Simulation summary

Compound  Space group  Case  experiment  Theory  Remark  Mean atomic volume [Å³ per atom]
ordered Sn0.5Ge0.25Si0.25  #156  -  -  r²SCAN+SOC  -  28.0
CaAgMgSi2 (calcium silver magnesium silicide)  #119  -  -  DFT (PBEsol)  -  19.4
PdNiTe4 (palladium nickel telluride)  #10  -  -  HSE06+D3(BJ)  -  21.9
AgTe2S  Cm  -  -  rVV10  -  27.3
Al2B6N5P3  P3m1  -3% biaxial strain in the (0001) plane  -  GFN1-xTB (tight binding)  -  9.3
BaO2  Cmcm  -  BaO2 (I4/mmm): volume 16.33 Å³/atom (diffraction)  PBE0-1/3  doubtful: the cell may not be fully relaxed  20.3
Sr2Pt2Cd  Immm  -  volume 24.86 Å³/atom (293 K, diffraction)  PET-OMat-S (machine-learned potential)  -  25.6
CaNi2B2  C2/c  -  -  DFT (r2SCAN)  -  12.1
AgBiO2 (silver bismuth oxide)  #12  -  -  DFT (r2SCAN)  -  18.5
MgAlPSe  #160  -  -  DFT (r2SCAN)  -  23.1
Sr3CaRuN4 (strontium calcium ruthenium nitride)  #1  -  -  DFT (r2SCAN)  -  17.6
ordered Sn0.5Ge1.5O3  #146  -  -  r²SCAN+rVV10  -  14.2
MgPt2In  P4/mmm  -  -  SOGGA  -  16.1
RbTaSI4  C2  -  -  vdW-DF3-opt2  -  36.5
ordered Zr0.5Ti0.5Zn2  #216  (001) biaxial strain, ε = +2.25%  -  DFT (r2SCAN)  -  16.2
K4AgCl5  R-3m  -  -  DFT-LDA  -  25.8
wurtzite CdTe  #186  -  CdTe (F-43m): volume 34.01 Å³/atom (diffraction)  DFT-LDA  -  33.6
Sr-Pd-Al-Ga compound Sr2PdAlGa2  #187  -  -  hybrid DFT (HSE06)  -  25.6
Sc3Pd2Ru  P4/mmm  -  -  r²SCAN+rVV10  -  17.1
GeSi5  #119  -  -  PET-OMAD-S (machine-learned potential)  -  20.4
Hf-Nb compound HfNb4  #69  -  -  SOGGA  -  18.0
PtPbAsO6  #149  -  -  r²SCAN+rVV10  -  12.4
BeCu2Br3Cl  #8  -  -  DFT (r2SCAN)  -  22.9
Mo2C (molybdenum carbide)  #164  -  -  MACE-MPA-0 (machine-learned potential)  -  12.4
V-Ni compound V2Ni3  #139  -  -  hybrid DFT (HSE06)  -  11.3
Zn2Ni3As (zinc nickel arsenide)  #166  -  -  DFT (r2SCAN)  -  12.6
LaAuO3 (lanthanum gold oxide)  #40  -  LaAuO3 (Pbcm): volume 15.02 Å³/atom (diffraction)  DFT (r2SCAN)  -  15.1
ordered Ta0.5Nb1.5Se  #99  -  -  SCAN+rVV10  -  19.0
MgHg2Te3 (magnesium mercury telluride)  #36  -  -  BLYP  -  38.7
Zr-Ni-Ga compound Zr6NiGa2  #189  -  -  WC  -  19.4
CdZnTe2  Pmm2  -  -  PET-OMat-S (machine-learned potential)  -  32.8
In2AlBP4  #38  -  -  PET-OMat-S (machine-learned potential)  -  20.8